In the lab, HgTe (F-43m) shows a volume of 33.50 Å³/atom (diffraction). HgTe (F-43m) was studied in r2SCAN, where its average volume per atom equals 35.5 A^3/atom.

As measured, Rb2CO3 (P21/c) has a volume of 17.98 Å³/atom (diffraction). Rb2CO3 (P21/c, #14) was studied in revPBE+D3, where its average volume per atom equals 18.7 A^3/atom.

In the lab, Rb2CuVS4 (Fddd) shows a volume of 26.55 Å³/atom (293 K, diffraction). rubidium copper vanadium sulfide (Rb2CuVS4) (Fddd, #70) was studied in HSEsol, where its average volume per atom equals 26.0 A^3/atom.

As measured, Al (Fm-3m) has a volume of 16.41 Å³/atom (diffraction). Within revTPSS, α-Al is found to have an average volume per atom of 16.1 A^3/atom.